[revPBE+D3] Rb2CO3 [P21/c]: formation energy per atom = -1.8 eV/atom; vs expt.: formation enthalpy = -1136 kJ/mol (298 K)
[r²SCAN+D4] Co2Si [Pnma]: spin contribution to the Co magnetic moment = 1.06 μB
[LC-ωPBE] K3SmGa3B12S12I [No. 182], on the r2SCAN structure (remark: 4f levels left out): theoretical Eg = 8.5 eV; vs expt.: optical gap = 2.35 eV (diffuse reflectance)
[HSE06] barium azide [No. 11]: formation energy per atom = -0.1 eV/atom; vs expt.: formation enthalpy = -5.3 kcal/mol
[B3LYP] α-manganese sulfide: a = 5.274 Å; vs expt.: a = 5.233 Å (α, NaCl type)
[HSEsol] Cs2HgSn3Se8 [No. 19]: average volume per atom = 34 Å³/atom; vs expt.: volume = 33.20 Å³/atom (293 K, diffraction)
[r2SCAN] ordered Ba0.6Sr0.4TiO3 [No. 12], on the r2SCAN+D4 structure: high-frequency relative permittivity = 5.88
[HSE06] thallium titanyl phosphate [No. 33]: average volume per atom = 14 Å³/atom; vs expt.: volume = 13.72 Å³/atom (293 K, diffraction)
[RPBE] lithiophilite (lithium manganese phosphate) (remark: of the electrons alone, at long wavelengths): refractive index n = 1.78, double refraction = 0.0379; vs expt.: refractive index = 1.673 (at 589 nm, greatest principal value), size of the birefringence = 0.01 (lithiophilite, single crystal, at 589 nm)
[an optimally tuned hybrid with spin-orbit coupling] tetragonal thallium indium ditelluride, on the r2SCAN+rVV10 structure: theoretical direct band gap = 0.92 eV
[revPBE] Li2MoO4 [R-3]: average volume per atom = 15 Å³/atom; vs expt.: volume = 13.49 Å³/atom (150 K, diffraction)
[r²SCANh] A-type cerium(III) oxide: average volume per atom = 16 Å³/atom; vs expt.: Ce2O3 (P321): volume = 15.80 Å³/atom (diffraction)
[rVV10] epsilon-cobalt monosilicide: a = 4.451 Å; vs expt.: a = 4.438 Å (cubic chiral CoSi (B20))
[PET-MAD (a learned potential that was trained on r²SCAN), at its own relaxed structure and not DFT's] strontium peroxide [No. 139]: formation energy per atom = -2.1 eV/atom; vs expt.: formation enthalpy = -633.4 kJ/mol (298 K)
[revTPSS] Rb(H2SeO3)(HSeO3) [P212121]: average volume per atom = 15 Å³/atom; vs expt.: volume = 13.74 Å³/atom (diffraction)
[PBEsol] Tl6SI4 [No. 128]: a = 9.054 Å, unit-cell edge length c = 9.561 Å; vs expt.: a = 9.176, c = 9.588 Å (293 K, diffraction)
[r²SCAN+D4] hcp cadmium [No. 194]: B0 = 52 GPa; vs expt.: bulk modulus = 42 GPa (powder, high-pressure X-ray diffraction to 174 GPa)
[HSE06] BaTm2CuO5 [Pnma], on the HSE06+D3 structure: high-frequency relative permittivity = 4.20
[PBE0] orthorhombic Fe7C3 [No. 62] (remark: it relaxed far from the starting structure; in its own antiferromagnetic order): total magnetic moment per atom = 0.0 Bohr magnetons per atom
[r2SCAN] OsAl2 [No. 139]: a = 3.158 Å, unit-cell edge length c = 8.308 Å; vs expt.: a = 3.162, c = 8.302 Å (MoSi2 type)
[r²SCAN0] Heusler Ru2MnSi [Fm-3m]: formation energy per atom = -0.7 eV/atom
[PBEsol] calcium metavanadate [No. 12]: average volume per atom = 15 Å³/atom
[AM05] otavite (cadmium carbonate) [No. 167]: elastic modulus C33 = 99.7 GPa, elastic modulus C44 = 31.7 GPa, elastic modulus C66 = 43.0 GPa
[PBEsol] Rb3Nb2AsSe11 [No. 9]: a = 14.943 Å, lattice parameter b = 13.362 Å, unit-cell edge length c = 9.892 Å, beta = 98.65 degrees
[PBE0] Pb3O4 [P42/mbc]: theoretical Eg = 2.9 eV; vs expt.: band gap = 2.1 eV (diffuse reflectance spectroscopy)
[HISS] iron oxychloride [No. 59], on the r2SCAN+U+rVV10 structure: theoretical Eg = 3.8 eV; vs expt.: band gap = 1.9 eV
[r2SCAN] cervantite (antimony tetroxide): average volume per atom = 13 Å³/atom; vs expt.: volume = 12.83 Å³/atom (diffraction)
[MS2] FeAl2O4 [Fd-3m]: formation energy per atom = -2.6 eV/atom; vs expt.: formation enthalpy = -470 kcal/mol (298 K)
[revTPSS] pyrite-type manganese diselenide: a = 6.303 Å; vs expt.: a = 6.428 Å (single crystal, single-crystal X-ray diffraction)
[PBEsol] lutetium monosilicide [No. 63]: average volume per atom = 19 Å³/atom
[revPBE+D3] layered lithium cobalt oxide: a = 2.823 Å, unit-cell edge length c = 13.741 Å; vs expt.: a = 2.817, c = 14.059 Å (powder)
[r2SCAN] BaAg2SnS4 [No. 23]: a = 6.858 Å, unit-cell edge length c = 8.202 Å; vs expt.: a = 6.885, b = 7.122, c = 8.136 Å (single crystal, single-crystal X-ray diffraction, on the paper's own axes)